Computed values

Ag3PS4 (space group I-42m), -1% biaxial strain in the (001) plane; evGW@r2SCAN; theoretical lowest direct band-gap energy E$_{dir}$ 2.744 eV; vs measured: unstrained Ag3PS4 (Pmn21): optical gap = 2.43 eV (at room temperature, by diffuse reflectance)
tetragonal Sr$_{2}$Pd$_{3}$CuBi$_{4}$ (space group P$\bar{4}$m2, #115); HISS; volume 25.2 Å³/atom
Zr2VS4Te2 (space group Cm), +4.5% shear strain between [010] and [001]; rev-vdW-DF2; magnetic moment per atom 0.14 μB per atom
monoclinic HfNb$_{2}$NiSi$_{4}$ (space group Pm, #6); WC (remark: doubtful: it includes the strain energy of another functional's geometry); E$_{form}$ -0.54 eV atom⁻¹
W6CoPtNi4 (space group Amm2), -4.5% biaxial strain in the (100) plane, other dimensions held; OFR2; theoretical energy gap 0.00 eV
monoclinic In$_{2}$Si$_{2}$O$_{7}$ (space group P2$_{1}$/m, #11), +1.5% uniaxial deformation along [100]; PET-OMat-S (machine-learned potential); volume 12.3 Å³/atom; vs measured: unstrained In2Si2O7 (C2/m): volume = 11.89 Å³/atom (300 K, diffraction)
cubic LaAlF$_{6}$ (space group Fm$\bar{3}$m, #225), +2% uniaxial deformation along [110]; HSE06 hybrid DFT; theoretical lowest direct band-gap energy E$_{dir}$ 9.221 eV; strain energy E$_{s}$ 1.118 meV atom⁻¹; uniaxial stress σ (positive in tension) 1.036 GPa
rhombohedral CsIF$_{6}$ (space group R$\bar{3}$m, #166); DFT (PBEsol); elastic constant C$_{44}$ 2.62 GPa; Poisson's ratio (Voigt–Reuss–Hill average) 0.360; longitudinal wave velocity of the polycrystalline aggregate 1.941 km/s; polycrystalline transverse sound velocity 0.909 km/s; Debye temperature Θ$_{D}$ from the average sound velocity 111.1 K
Ti6CoAg (space group I4/mmm); HSE06 hybrid DFT; DOS within ~0.2 eV of E$_{F}$ 0.756 states/eV per atom
tetragonal TaPd (space group P4/nmm, #129), biaxially strained by +1.5% in the (001) plane; EAM (force field); strain energy E$_{s}$ 2.266 meV atom⁻¹; half-trace of the in-plane stress tensor (compression negative) 1.450 GPa
tetragonal MgPt$_{5}$Al$_{4}$ (space group P4/mmm, #123); SevenNet-0 (machine-learned potential); E$_{form}$ -0.98 eV atom⁻¹
tetragonal Pd$_{9}$NiAg$_{2}$ (space group P4/mmm, #123); WC (remark: doubtful: the k-mesh, or the interpolation on it, may be too coarse); magnetic moment per atom 0.13 μB per atom
GaAlNSb (space group P2/m); PET-OMAD-S (machine-learned potential); E$_{form}$ -0.09 eV atom⁻¹
tetragonal Hf$_{2}$MnIr$_{2}$NiAl$_{2}$ (space group P$\bar{4}$m2, #115), lattice fixed to that of Ti$_{2}$MnIr$_{2}$NiAl$_{2}$; HSE06 hybrid DFT; DOS within ~0.2 eV of E$_{F}$ 0.247 states/eV per atom
tetragonal Ba$_{3}$HfSnO$_{7}$ (space group I4mm, #107); DFT (PBEsol); CBM effective mass 0.53 m0
monoclinic Mn$_{2}$Fe$_{2}$Ge$_{2}$N (space group C2/m, #12); DFT (PBEsol); DOS within ~0.2 eV of E$_{F}$ 0.899 states/eV per atom; spin polarization P close to the Fermi level -21.41 %; highest spin magnetic moment among all atomic sites 1.323 μB
monoclinic C$_{6}$H$_{2}$F$_{4}$ (space group P2$_{1}$/c, #14), at p = 8 GPa; vdW-DF3-opt2; volume 8.4 Å³/atom; vs measured: C6H2F4 (P21/c) at ambient pressure: volume = 11.81 Å³/atom (173 K, diffraction)
rhombohedral RuCu$_{3}$Al$_{3}$ (space group R3m, #160); DFT (PBEsol); DOS within ~0.2 eV of E$_{F}$ 0.527 states/eV per atom
B2 MgLa (space group Pm-3m); PET-MAD-S 1.6 (machine-learned potential); volume 31.6 Å³/atom; vs measured: volume = 31.05 Å³/atom (diffraction)
cubic Ru$_{7}$Co (space group Fm$\bar{3}$m, #225); HSE06 hybrid DFT (remark: doubtful); arithmetic mean of the Voigt and Reuss shear moduli 225.6 GPa; Hill-averaged Young's modulus 555.8 GPa; elastic constant C$_{44}$ 270.8 GPa; Poisson's ratio (Voigt–Reuss–Hill average) 0.232; longitudinal wave velocity of the polycrystalline aggregate 7.239 km/s; polycrystalline transverse sound velocity 4.276 km/s
C18H12F4 (space group P-1), +1% uniaxial strain along [010]; HSE06+D3; maximum distance from C to its first-shell neighbors 1.449 Å; average strain perpendicular to the loading direction -0.349 %
SnS2 (space group Fd-3m), at 2 GPa; r2SCAN meta-GGA; CBM effective mass 0.39 m0
rhombohedral MgBe$_{2}$Zn$_{2}$S$_{5}$ (space group R3m, #160); mBJ (remark: doubtful); CBM effective mass 0.48 m0
monoclinic ordered Ga$_{0.4}$Al$_{0.6}$As (space group Cm, #8); GFN1-xTB (tight binding); Debye temperature Θ$_{D}$ from the average sound velocity 302.3 K
C20H16Br4FeS8Se8 (space group P-1), -0.5% uniaxial strain along [010]; rVV10; magnetic moment per atom 0.08 μB per atom
monoclinic Pb$_{2}$CdS$_{2}$Se (space group C2/m, #12); SOGGA (remark: doubtful: it includes the strain energy of another functional's geometry); E$_{form}$ -0.48 eV atom⁻¹
rhombohedral Ru$_{2}$Co$_{3}$Si$_{10}$ (space group R$\bar{3}$m, #166), at p = 7.5 GPa; r2SCAN meta-GGA; dilatation ΔV/V -3.511 %
cubic Pt$_{7}$Co (space group Fm$\bar{3}$m, #225); HSE06 hybrid DFT (remark: doubtful); min. optical phonon freq. at Γ (imag. as negative) 80.63 1/cm
Mn5Ni (space group Amm2), +3% uniaxial strain along [010]; MEAM (force field); volume 12.3 Å³/atom
orthorhombic Ni$_{2}$Co$_{7}$ (space group Immm, #71), biaxially strained by +2% in the (100) plane; DFT (PBEsol); magnetic moment per atom 1.42 μB per atom
cubic TiTaFeCo (space group F$\bar{4}$3m, #216); EAM (force field); longitudinal wave velocity of the polycrystalline aggregate 4.636 km/s; polycrystalline transverse sound velocity 2.074 km/s; Debye temperature Θ$_{D}$ from the average sound velocity 289.7 K
hexagonal V$_{2}$MoS$_{4}$Se$_{2}$ (space group P$\bar{6}$m2, #187); rev-vdW-DF2; E$_{form}$ -0.90 eV atom⁻¹